{"formula": "monoclinic benzene (C6H6)", "xc": "PET-OMAD-S+D3(BJ) (machine-learned potential)", "remark": "without LO-TO splitting", "highest phonon wavenumber at q = 0 (without LO–TO splitting) [cm⁻¹]": 3092}
{"formula": "LaLuP2", "sg": "#123", "xc": "PET-OMat-S (machine-learned potential)", "remark": "without LO-TO splitting", "highest phonon wavenumber at q = 0 (without LO–TO splitting) [cm⁻¹]": 287}
{"formula": "NiCo3", "sg": "P4/mmm", "xc": "MEAM (force field)", "remark": "without LO-TO splitting", "highest phonon wavenumber at q = 0 (without LO–TO splitting) [cm⁻¹]": 315}
{"formula": "Sr5Cu", "sg": "#123", "xc": "SevenNet-0 (machine-learned potential)", "remark": "without LO-TO splitting", "highest phonon wavenumber at q = 0 (without LO–TO splitting) [cm⁻¹]": 105}
{"formula": "Cu2CdSnSe4", "sg": "#25", "xc": "PET-OMat-S (machine-learned potential)", "remark": "without LO-TO splitting", "highest phonon wavenumber at q = 0 (without LO–TO splitting) [cm⁻¹]": 212}
{"formula": "Al5B2P5As2", "sg": "Imm2", "xc": "MACE-MPA-0 (machine-learned potential)", "remark": "without LO-TO splitting", "highest phonon wavenumber at q = 0 (without LO–TO splitting) [cm⁻¹]": 463}
{"formula": "Si", "sg": "#12", "case": "+1.2% (010) biaxial strain", "xc": "r2SCAN meta-GGA", "remark": "without LO-TO splitting", "highest phonon wavenumber at q = 0 (without LO–TO splitting) [cm⁻¹]": 529, "measured": "unstrained Si (Fd-3m): highest zone-centre phonon 521 cm⁻¹ (at room temperature, by Raman spectroscopy)"}
{"formula": "CoAgAl6", "sg": "#148", "xc": "DFT (PBEsol)", "remark": "without LO-TO splitting", "highest phonon wavenumber at q = 0 (without LO–TO splitting) [cm⁻¹]": 398}